Calculated properties

Calculations on HgI (I4/mmm) with HSE06+D3(BJ) (remark: without LO-TO splitting) yield a highest Γ-point phonon frequency of 217 1/cm. In experiments on HgI (I4/mmm), the highest zone-centre phonon is 194 cm⁻¹ (Raman and infrared spectroscopy). With HSE06, we obtain for monoclinic KZrO3 (C2/m, #12) (remark: doubtful: two programs disagree under PBEsol) a unit-cell edge length a of 11.14 angstrom. Calculations on triclinic Zn2Pb2BiAsSb2 (P1, #1) with PET-MAD-S 1.6 (machine-learned potential) yield a v_t (polycrystal) of 1.636 km/s and a θ_D^el of 172.0 K. With GGA-PBEsol, we obtain for tetragonal Ba4GeS5 (I4, #79) a lowest zone-center optical phonon frequency (negative if imaginary) of -64.07 1/cm, an average ε_∞ of 5.842, a direction-averaged n(0) of 2.417 and a double refraction (n_e − n_o) of -0.136.